Simulation summary

1. Hg$_2$MgMnTe$_4$ in P$\bar{4}$m2: hybrid DFT (HSE06) (remark: not the ground state; without LO-TO splitting) highest-frequency Γ mode without LO–TO splitting 265 1/cm
2. Al$_3$Ca$_3$Ge$_2$Zn in P$\bar{6}$2m: PET-OMat-S (machine-learned potential) average volume per atom 21.1 Å³/atom
3. AsBaSbSrZn in Pm: DFT-PBEsol average volume per atom 31.8 Å³/atom
4. Ag2CdSnSe4 in I-42m, +1.5% biaxial strain in the (110) plane: DFT (r2SCAN) strain perpendicular to the (110) plane -1.526 %
5. layered perovskite F$_4$MgRb$_2$: DFT (r2SCAN) lowest optical phonon frequency at Γ (imaginary shown as negative) 83.02 1/cm, relative permittivity ε$_r$ (electronic contribution, averaged over directions) 2.077, orientationally averaged refractive index in the long-wavelength limit 1.441, Δn (n$_e$ − n$_o$) -0.005
6. tetragonal strontium hafnate, +1.5% biaxial strain parallel to (110): hybrid DFT (HSE06) theoretical E$_{gap}$ 5.53 eV [lab value: unstrained SrHfO3 (cubic perovskite, Pm-3m): band gap 6.1 eV]
7. BiRbSe$_2$ in R$\bar{3}$m: DFT-PBEsol static relative permittivity 30.4
8. In$_2$S$_8$Zn$_5$ in I$\bar{4}$m2: DFT (r2SCAN) theoretical E$_{gap}$ 2.01 eV [lab value: In2S8Zn5 (hexagonal): band gap 2.84 eV]
9. AlN$_3$ScY in P$\bar{3}$m1: DFT (r2SCAN) density ρ 4.925 g cm⁻³, average nearest-neighbor distance 2.228 Å, lattice parameter along the a axis 3.192 Å, c 15.51 Å, average of the 6 shortest interatomic distances from the Y site 2.353 Å
10. ordered Si$_{1.5}$Ge$_{0.5}$C in I$\bar{4}$m2: N12 formation energy 0.16 eV atom⁻¹
11. AlNZr$_2$ in R$\bar{3}$m: OFR2 average volume per atom 16.2 Å³/atom
12. half-Heusler LuNiSb: PET-OMat-S (machine-learned potential) average volume per atom 20.4 Å³/atom [lab value: volume 20.04 Å³/atom (diffraction)]